DFT results

orthorhombic RuB2 ([001]–[100] shear strain: +2.25%) was studied in HSE06 hybrid DFT, where its lowest Γ-point phonon frequency excluding acoustic modes (imaginary reported as negative) equals 153.5 1/cm. Within r2SCAN meta-GGA, cubic intermetallic TiFeNiAl (F-43m) (biaxial ε∥ = +3%, (001) plane) is found to have a mass density of 6.103 g/cm3, a mean distance to the closest neighbouring atom of 2.559 Å, a smallest first-neighbour distance of aluminum of 2.559 Å, a largest Al–ligand distance in the first coordination shell of 2.559 Å and an εzz (z normal to the (001) plane) of -2.360 %. ZnSbAs2 (Cm) was studied in PET-OMAD-S (machine-learned potential), where its modulus of rigidity (Hill average) equals 28.89 GPa, its Young's modulus E in the Hill approximation equals 75.24 GPa, its Poisson's ratio (Voigt–Reuss–Hill average) equals 0.302, its polycrystalline longitudinal elastic wave velocity vl equals 3.972 km s⁻¹, its S-wave velocity of the polycrystalline material equals 2.114 km s⁻¹ and its θD from the mean sound velocity equals 252.3 K. Within r2SCAN meta-GGA, monoclinic K2Lu4TaNbO12 (Cm) (remark: doubtful) is found to have a hole effective mass (harmonic mean over directions) of 1.997 m_0. RbCsAu4P2 (I-4m2) was studied in r2SCAN meta-GGA, where its volume equals 33 A^3/atom. Within HSE06 hybrid DFT, hexagonal intermetallic ScPdGa (P-6m2) is found to have a K0 of 109 GPa. Within HSE06+D3(BJ), trigonal hafnium zirconium titanium sulfide (HfZrTiS6) (P312) (in the unit cell of HfZrTiSe6) (remark: without LO-TO splitting) is found to have a top zone-centre optical mode of 336 1/cm. Within HISS, hexagonal magnesium platinum gallium silicide (Mg4Pt2GaSi) (P-6m2) is found to have a volume of 17 A^3/atom. tetragonal intermetallic AgAl (P4/mmm) was studied in HSE06 hybrid DFT (remark: doubtful: it includes the strain energy of another functional's geometry), where its ΔHf equals 0.0 eV atom⁻¹. Within HSE06 hybrid DFT, tetragonal intermetallic MgTi2Sn (P4/mmm) is found to have an average DOS within approximately ±0.2 eV of the Fermi level of 0.612 states/eV per atom and an average electron speed at the Fermi level of 4.269 10⁵ m/s. Within SevenNet-l3i5 (machine-learned potential), trigonal magnesium lanthanum iridium germanide (MgLaIr2Ge2) (P-3m1) is found to have a lowest Γ-point phonon frequency excluding acoustic modes (imaginary reported as negative) of 75.49 1/cm. Within DFT-LDA, trigonal HfMoS3Te (P3m1) (under 2 GPa) is found to have a volume of 19 A^3/atom. Within r2SCAN meta-GGA, BaSnO3 (Pnma) is found to have a volume of 18 A^3/atom. Experiment gives BaSnO3 (Pm-3m) a volume of 13.87 Å³/atom (diffraction). Within HSE06 hybrid DFT, tetragonal Mg3BeP2O (P4/mmm) is found to have a theoretical energy band gap of 0.5 eV. Within HSE06+D3, TeSe2 (C2) (remark: without LO-TO splitting) is found to have a top zone-centre optical mode of 237 1/cm. Within GFN1-xTB (tight binding), trigonal Sn5Si2C (P3m1) is found to have a lowest Γ-point phonon frequency excluding acoustic modes (imaginary reported as negative) of -33.21 1/cm. Within SCAN, tetragonal Al3P2As (P-4m2) (under 4 GPa) is found to have a theoretical energy band gap of 1.7 eV. Within HSE06 hybrid DFT, B20 NiSi (P213) (remark: without LO-TO splitting) is found to have a top zone-centre optical mode of 384 1/cm. Experimentally, NiSi (Pnma) has a highest zone-centre phonon of 398 cm⁻¹ (film, Raman scattering at room temperature). Within r2SCAN meta-GGA, tetragonal LaTaN2S (P4mm) (remark: without LO-TO splitting) is found to have a top zone-centre optical mode of 594 1/cm. rhombohedral magnesium cadmium zinc oxide (Mg2CdZnO4) (R3m) was studied in GW (G₀W₀@HSE06), where its theoretical energy band gap equals 3.7 eV. CdI2-type SiS2 (P-3m1) (+3% equibiaxial strain in (0001), other strain components zero) was studied in r2SCAN+D3(BJ), where its strain energy per atom equals 24.74 meV/atom and its mean in-plane stress (negative in compression) equals 6.814 GPa. Within HSE06 hybrid DFT, cubic lithium zirconium iridium silicide (LiZrIrSi) (F-43m) is found to have a theoretical direct band gap of 2.791 eV and a hole effective mass (harmonic mean over directions) of 0.610 m_0. Within SevenNet-l3i5 (machine-learned potential), Mg2Ni (I4/mcm) is found to have a ΔHf of -0.2 eV atom⁻¹. When Mg2Ni (hexagonal, P6222) is measured, the formation enthalpy is -12.4 kcal/mol, or -0.179 eV/atom (298 K). tetragonal sodium aluminum gallium selenide (Na2AlGaSe4) (I-4) was studied in HSE06 hybrid DFT, where its theoretical energy band gap equals 3.2 eV.